Computed values

| Compound | Symmetry | System | Functional | Remark | Mean atomic volume [Å^3/atom] | measured |
|---|---|---|---|---|---|---|
| TaWCN | P3m1 | - | optB88-vdW | - | 11 | - |
| LiAg₂Cd | Fm-3m | - | DFT-PBE | - | 18 | - |
| NiZnSb | F-43m | [111] axis strained uniaxially by +1.5% | DFT-PBEsol | - | 17 | - |
| In2Ga2P3As | Pmm2 | +2% uniaxial strain along [100] | DFT (LDA) | - | 23 | - |
| sederholmite (NiSe) | - | - | DFT (LDA) | - | 14 | volume = 15.55 Å³/atom (diffraction) |
| VReS₂Te₂ | P-6m2 | pressurized to 1 GPa | rev-vdW-DF2 | - | 21 | - |
| TaMo₃S₇Te | Cm | - | PBE+D3(BJ) | - | 18 | - |
| VMo₃Te₂S₆ | Pm | [100] axis strained uniaxially by -0.8% | rVV10 | - | 21 | - |
| Cu₃Se₂Te | P3m1 | +1% equibiaxial strain in (0001) | DFT-PBEsol | - | 21 | - |
| ordered Zr₀.₂₅Ti₀.₇₅Si | Pm | +1.2% equibiaxial strain in (001) | DFT-PBEsol | - | 15 | - |
| PbSnP₂ | R3m | +1.5% equibiaxial strain in (0001) | PBE+D3(BJ) | - | 31 | - |
| Sr2ZrTiO6 | P4/mmm | - | SevenNet-l3i5 (machine-learned potential) | - | 14 | - |
| In₃P₂As | P3m1 | ordered, space group P3m1, 33% unlike pairs | MACE-MPA-0+D3(BJ) (machine-learned potential) | - | 27 | - |
| ScInGa2S6 | P-3m1 | - | SevenNet-l3i5 (machine-learned potential) | - | 21 | - |
| B20 CoSi | P2₁3 | pressurized to 12 GPa | DFT (r2SCAN) | - | 10 | - |
| CsCl-type RuAl | - | - | DFT-PBEsol | - | 13 | volume = 13.39 Å³/atom (diffraction) |
| Pt | - | pressurized to 3 GPa | GFN1-xTB (tight binding) | - | 17 | Pt (Fm-3m) at ambient pressure: volume = 15.08 Å³/atom (diffraction) |
| Cs2AgSbBr6 double perovskite | Fm-3m | - | DFT-PBEsol | - | 34 | - |
| NaBiF₆ | Fm-3m | - | rev-vdW-DF2 | - | 21 | NaBiF6 (R-3): volume = 16.36 Å³/atom (diffraction) |
| NbZr₂O₆ | P-3m1 | +2.4% equibiaxial strain in (0001) | DFT-PBEsol | - | 11 | - |
| ordered Hf₀.₅Ti₀.₅S₂ | P-4m2 | - | DFT-PBEsol | - | 19 | - |
| CsCl-type TiFe | - | - | DFT-PBE | - | 13 | volume = 13.18 Å³/atom (diffraction) |
| ZrSe2 | P-3m1 | - | vdW-DF2 | - | 29 | - |
| CaFCl | P4/nmm | -1.5% equibiaxial strain in (001) | MACE-MPA-0 (machine-learned potential) | - | 17 | unstrained CaFCl (P4/nmm): volume = 17.23 Å³/atom (diffraction) |
| LaZrNO2 | Pmma | - | SevenNet-0 (machine-learned potential) | - | 15 | - |
| SnSb₇ | R3m | - | SCAN | - | 29 | - |
| ordered In₀.₅Al₀.₅P₀.₅Sb₀.₅ | R3m | +2% equibiaxial strain in (0001) | DFT-PBEsol | - | 28 | - |
| CdTe | P6₄22 | [0001] axis strained uniaxially by +1% | Stillinger-Weber (force field) | - | 33 | unstrained CdTe (F-43m): volume = 34.01 Å³/atom (diffraction) |
| KAlHf₂O₆ | P4/mmm | - | DFT-PBEsol | - | 13 | - |
| Co₃Fe | P4/mmm | - | MACE-MPA-0 (machine-learned potential) | not the ground state | 11 | - |
| K₄NCl | P-6m2 | - | rev-vdW-DF2 | - | 27 | - |
| InScS3 | P63/mmc | - | DFT-PBEsol | - | 23 | - |